{"compound": "monoclinic Cu2S3Si", "system": "+5.4% [010]/[100] shear strain", "method": "ωB97X", "computed minimum direct band gap [eV]": 7.460, "measured": "unstrained Cu2S3Si (Cc): band gap = 2.56 eV (powder)"}
{"compound": "C3Si2Ti", "space_group": "P3m1", "system": "biaxially strained by +1% in the (10-10) plane, cell otherwise fixed", "method": "DFT (r2SCAN)", "computed minimum direct band gap [eV]": 1.481}
{"compound": "Ga2SSe2", "space_group": "Cm", "system": "biaxially strained by -4.5% in the (100) plane, cell otherwise fixed", "method": "HSE06+D3(BJ)", "computed minimum direct band gap [eV]": 2.072, "strain energy per atom [meV atom⁻¹]": 50.57, "average of the two in-plane principal stresses (tension taken as positive) [GPa]": -9.316}
{"compound": "AsCd2P3Si2", "space_group": "C2", "system": "in the unit cell of Mg2Si2P3As", "method": "PBEsol0", "computed minimum direct band gap [eV]": 2.293}